DFT results

Ta3Ru2CN4 (space group P3m1) / r2SCAN meta-GGA / calculated E_g: 0.00 eV
Ti3NiS6 (space group R-3), -0.8% biaxial strain in the (0001) plane / r2SCAN meta-GGA / mean atomic volume: 16.7 Å3/atom; vs experimental value: unstrained Ti3NiS6 (R-3): volume = 16.95 Å³/atom (diffraction)
TaHfTeSSe2 (space group C2/m, No. 12), +0.8% biaxial strain parallel to (010) / DFT-LDA / N(E) within ~0.4 eV of E_F: 0.416 states/eV per atom
Pb5ZnSe6 (space group C2/m), +3% uniaxial strain along [001], other dimensions held / SCAN+rVV10 / calculated direct band gap: 0.914 eV